Computed values

We ran DFT-r2SCAN on Co2GeO6Sr (#176) and found that its atomic volume is 12.2 Å³ per atom.
When Nb5Ge2 (P21/m) (no spin) is calculated with DFT-r2SCAN, the atomic volume is 17.3 Å³ per atom.
When Ba4Mo2O12Tc (#186) is calculated with r2SCAN+U, the bulk modulus B0 is 109 GPa.
When FeKO2 (#19) is calculated with r2SCAN+U, the density is 3.38 g/cm³ and the energy relative to competing phases is -54 meV atom⁻¹.
We ran r2SCAN+rVV10 on Fe2P-type Mn2P (P-62m) and found that its computed energy gap is 0.00 eV. Experiment gives it a band gap of 0 eV (a metal, no gap).
When AlF7Se (#1) (non-spin-polarized) is calculated with DFT-r2SCAN, the density is 2.86 g/cm³ and the cohesive energy is 4.04 eV/atom.
We ran DFT-r2SCAN on Fe12P7Zr2 (#174) (remark: the magnetic order is undecided) and found that its maximum atomic magnetic moment μ_max is 2.36 Bohr magnetons, its volume magnetization μ0M is 0.00 T, its magnitude of the spin polarization at the Fermi level is 0.00 % and its FM stabilisation energy against the most favourable competing order is -64 meV per magnetic atom.
We ran DFT-r2SCAN on a Ca3P2(01-12) slab (#167) and found that its surface energy per unit area is 0.63 J m-2.
When Ti3Ga2 (I4/mmm) is calculated with DFT-r2SCAN, the density is 5.88 g/cm³, the energy relative to competing phases is 81 meV atom⁻¹, the cohesive energy is 4.38 eV/atom and the DOS(EF) is 0.63 per eV per atom.
When BiTa6W (#200) is calculated with DFT-r2SCAN, the shear modulus G is 90.3 GPa and the elastic modulus is 236 GPa.
We ran DFT-r2SCAN on GaMoN5Zr2 (#119) and found that its heat of formation is -0.97 eV/atom.
When ScMn5 (Amm2) is calculated with DFT-r2SCAN, the magnetic moment is 0.00 μ_B/atom.
When Bi2O7Sr2 (#74) is calculated with r2SCAN+rVV10, the density is 7.10 g/cm³, the energy relative to competing phases is -58 meV atom⁻¹ and the cohesive energy is 4.57 eV/atom.
When a Hf3Ni8Sc5(321) slab (#221) (non-spin-polarized) is calculated with DFT-PBEsol, the surface energy per unit area is 1.74 J m-2.
When hexagonal-diamond Ge (P63/mmc) is calculated with G₀W₀@HSE06 with spin-orbit coupling, the E_inv (G0W0, negative for inverted bands) is 0.48 eV, the energy margin of the class assignment at the G0W0 level is 0.48 eV and the persistent inversion energy in the single-shot GW approximation is 0.48 eV.
When CV2 (#164) is calculated with DFT-r2SCAN, the atomic volume is 10.8 Å³ per atom. When CV2 (Pbcn) is measured, the volume is 10.99 Å³/atom (diffraction).
We ran DFT-HSE06 on GdLa5O8 (#156) and found that its computed energy gap is 1.16 eV.
We ran r2SCAN+DMFT at 600 K with a fixed double counting on Co4Cr2P3 (#174) (double counting: fixed, bands: r2scan, kelvin: 600) and found that its DMFT magnetic-ion character of the band-edge states (lesser of the two edge values, 0 if there is no gap or a broad band defines it) is 0.00 %.
We ran r2SCAN+rVV10 on Cu3Ge2Sb5 (P4/mmm) and found that its density is 6.89 g/cm³, its energy relative to competing phases is 266 meV atom⁻¹, its cohesive energy is 3.18 eV/atom and its DOS(EF) is 0.50 per eV per atom.
When Li2CaTi3Sb2Te3 (R3m) is calculated with DFT-r2SCAN, the bulk modulus B0 is 51 GPa.
We ran DFT-r2SCAN on a Ba2Sb2Te5(011) slab (#19) and found that its IP is 5.02 eV.
When Cu2O3 (#167) is calculated with DFT-r2SCAN, the maximum atomic magnetic moment μ_max is 0.83 Bohr magnetons, the volume magnetization μ0M is 0.00 T and the FM stabilisation energy against the most favourable competing order is -135.5 meV per magnetic atom.
When CInLu3 (#63) is calculated with DFT-r2SCAN, the density is 9.89 g/cm³, the energy relative to competing phases is 134 meV atom⁻¹, the cohesive energy is 5.17 eV/atom and the DOS(EF) is 0.24 per eV per atom.
When F7MnV (#12) is calculated with r2SCAN+U, the atomic volume is 14.1 Å³ per atom.